HSE06 predicts that AgCuV2O4 in P-6m2 (remark: doubtful: it relaxed to a cell whose proportions differ from the given one's by over 8%) has a computed electronic band gap of 1.9 eV.
r2SCAN predicts that rhombohedral La2Al2Te in R-3m has an ab-plane electron-phonon resistivity at room temperature of 56.41 micro-ohm cm, a c-axis resistivity due to electron-phonon scattering at room temperature of 81.46 micro-ohm cm, an EPC constant λ of 0.383 and an electronic MFP λ_e (T = 300 K) of 5.056 nm.
MACE-MPA-0 (machine-learned potential) gives tetragonal aluminium monoxycarbide in I-42d an elastic stiffness coefficient c44 of 107.4 GPa and a Hill-averaged Poisson ratio of 0.270.
PBEsol on HSE06 bands with spin–orbit coupling gives 2H-gallium monophosphide (+3.6% biaxial strain in the (10-10) plane) an isotropic average of the electron mobility at room temperature of 253.7 cm² V⁻¹ s⁻¹, an average electron mobility μ_e parallel to the strain plane at room temperature of 350.0 cm² V⁻¹ s⁻¹, an electron mobility μ_⊥ (perpendicular to the strained plane, T = 300 K) of 60.98 cm² V⁻¹ s⁻¹, a one-third of the trace of the hole mobility tensor at room temperature of 375.8 cm² V⁻¹ s⁻¹, an average μ_h in the strain plane at room temperature of 170.1 cm² V⁻¹ s⁻¹ and an out-of-plane hole mobility at room temperature (normal to the strain plane) of 787.0 cm² V⁻¹ s⁻¹. Measurements on unstrained GaP (F-43m) find a hole mobility of 150 cm²/(V s) (300 K, handbook's upper value for pure samples). Measurements on unstrained GaP (zincblende, F-43m) find an electron mobility of 160 cm²/(V s) (300 K, drift mobility).
HSE06 predicts that L12 ScRh3 (on the lattice of TaRh3) has a computed electronic band gap of 0.0 eV.
HSE12 predicts that monoclinic gallium orthovanadate in C2/m has a B_0 of 142 GPa.
PBEsol+D3(BJ) predicts that tetragonal LaInAl3 in I4mm has a ΔH_f of -0.3 eV atom⁻¹.
MACE-MPA-0 (machine-learned potential) gives cubic spinel zinc orthogermanate a V/N of 11 A^3/atom. Experimentally, Zn2GeO4 (R-3) has a volume of 13.41 Å³/atom (diffraction).
Stillinger-Weber (force field) gives rhombohedral HgZn4STe4 in R3m a V/N of 27 A^3/atom.
PBEsol gives monoclinic Cs2Al2N2S in C2/m a θ_D^el of 272.3 K.
PET-OMat-S (machine-learned potential) predicts that ZrMoN in P31m has a V/N of 14 A^3/atom.
HSE06 gives Mg2AuGaSe4 in I-42m a computed electronic band gap of 1.8 eV.
r2SCAN gives orthorhombic In2Al2N3As in Pmm2 a density of states within about 0.2 eV of the Fermi energy of 0.101 states/eV per atom.
HSE06 predicts that tetragonal CaMg6In2 in P4/mmm has a ΔH_f of -0.1 eV atom⁻¹.
r2SCAN predicts that CsRbCa2As2 in P4mm has a m_h* (harmonic average over directions) of 0.991 m_0.
HSE06 predicts that Ag2MgSiO4 in I-42m has a V/N of 13 A^3/atom.